Simulation summary

| Crystal | Symmetry | Method | Calculated energy gap [eV] | experiment |
|---|---|---|---|---|
| tetragonal Ag4ZnF6 | P4/mnc, no. 128 | DFT-HSE06 | 2.52 | - |
| triclinic C14H18CuN4O14 | P-1, no. 2 | DFT-HSE06 | 4.38 | - |
| tetragonal Cs2MnCl5 | I4mm, no. 107 | r²SCAN+U+rVV10 | 0.92 | - |
| cubic Ra2OsO6 | Fm-3m, no. 225 | DFT-HSE06 | 2.32 | - |
| alpha'-Sr2SiO4 | Pnma, no. 62 | DFT-HSE06 | 6.24 | - |
| monoclinic RbAuBr2Cl2 | C2/c, no. 15 | DFT-HSE06 | 2.43 | - |
| cubic Co5AuS8 | F-43m, no. 216 | DFT-HSE06 | 0.00 | - |
| PbZnBr4 | I41/amd | DFT-HSE06 | 4.23 | - |
| orthorhombic CuSnAs2 | Pmn2_1, no. 31 | DFT-HSE06 | 0.00 | - |
| monoclinic Ba3Zn6Si4TeO20 | C2/m, no. 12 | DFT-HSE06 | 4.71 | Ba3Zn6Si4TeO20 (monoclinic): band gap = 4.4 eV |
| Li2TlPS4 | I-42m | DFT-HSE06 | 2.91 | - |
| I-Cu2WS4 | - | DFT-HSE06 | 2.34 | band gap = 2.1 eV (powder, diffuse reflectance) |